Calculated properties

Crystal  Space group  Functional  Volume per atom [A^3/atom]  experimental value
Sb3Al3P2As4  Cm  DFT (PBE)  25.0  -
AlYO3  No. 167  LAK  10.3  AlYO3 (P63/mmc): volume 12.34 Å³/atom (diffraction)
In2GaAl2P5  Cm  MACE-MPA-0+D3(BJ) (machine-learned potential)  22.4  -
CoZrH3  No. 63  DFT (PBE)  7.9  -
LuLaTe6  Amm2  PBE+D3(BJ)  29.7  -
CoB  No. 62  SevenNet-0 (machine-learned potential)  7.7  volume 7.86 Å³/atom (diffraction)
Sc4In2AlGaN8  Fmm2  r2SCAN meta-GGA  11.2  -
Cu2O  Pn-3m  MACE-MPA-0+D3(BJ) (machine-learned potential)  12.8  volume 12.96 Å³/atom (diffraction)
GaAl5As6  No. 157  PET-OMAD-S (machine-learned potential)  22.9  -
ZnLiP  No. 216  PET-OMAD-S+D3(BJ) (machine-learned potential)  14.5  volume 16.08 Å³/atom (diffraction)
Ge2N2O  No. 44  PBE+D3(BJ)  13.9  Ge2N2O (Cmc21): volume 13.68 Å³/atom (diffraction)
AuK3Si3Ge  No. 31  PET-MAD-S 1.6 (machine-learned potential)  29.4  -